First-principles data

orthorhombic Li2PtP2O7 [#74]; PBE; volume: 13 Å³ per atom
monoclinic Ti3PtSi4 [#6], -3% uniaxial strain along [001]; MACE-MPA-0 (machine-learned potential); volume: 14 Å³ per atom
2H-CuGaO2 [#194], -0.5% biaxial strain in the (0001) plane; WC; lowest optical phonon at the zone centre (negative if imaginary): 45.14 cm⁻¹
rocksalt AgCl [#225]; PBEsol; energy relative to the Cmcm structure: 22.41 meV/atom
tetragonal SrSnO3, +2.25% uniaxial strain along [001]; PBEsol; energy relative to the unstrained cell: 4.510 meV/atom; uniaxial stress, positive in tension: 4.888 GPa
orthorhombic K2MgVF7 [#74]; PBE+U; largest spin moment on one atom: 1.890 μB
tetragonal TiHfCN [#123], -1% biaxial strain in the (001) plane; PET-OMat-S (machine-learned potential); energy relative to the unstrained cell: 3.881 meV/atom; mean in-plane stress, positive in tension: -5.705 GPa
cubic VO; AM05 (remark: not the ground state; doubtful); density of states within about 0.2 eV of the Fermi level: 1.159 states/eV per atom; mean Fermi velocity: 4.468 10⁵ m/s
rhombohedral ZnGeN2 [#160], -1.6% biaxial strain in the (0001) plane; PET-MAD-S 1.6 (machine-learned potential); lowest optical phonon at the zone centre (negative if imaginary): 130.4 cm⁻¹
hexagonal TiMoSe2Te2 [#187]; PBEsol (remark: doubtful: it includes the strain energy of another functional's geometry); formation energy: -0.6 eV per atom
tetragonal TlGaPAs [#119]; MACE-MPA-0 (machine-learned potential); formation energy: -0.1 eV per atom
MnP-type NiSi [#62], -1% uniaxial strain along [010]; MS2; theoretical band gap: 0.0 eV; vs expt.: unstrained NiSi (Pnma): band gap = 0 eV (a metal, no gap)
paraelectric LiNbO3, at 16 GPa; PBEsol; electron effective mass: 0.61 electron masses
CdHgBe3Se5 [Imm2], +1.2% uniaxial strain along [100]; PBE; lattice constant a: 3.920 Å; lattice constant b: 3.872 Å; lattice constant c: 28.93 Å; density: 5.559 g/cm³; mean distance to the nearest neighbour: 2.359 Å; shortest distance from Hg to its first shell of neighbours: 2.671 Å
cubic HfSn5N8 [#216]; PET-OMAD-S (machine-learned potential); lowest optical phonon at the zone centre (negative if imaginary): 104.8 cm⁻¹
MgCdZn2O4 [P3m1]; MACE-MPA-0 (machine-learned potential) (remark: without LO-TO splitting); highest zone-center phonon: 552 cm⁻¹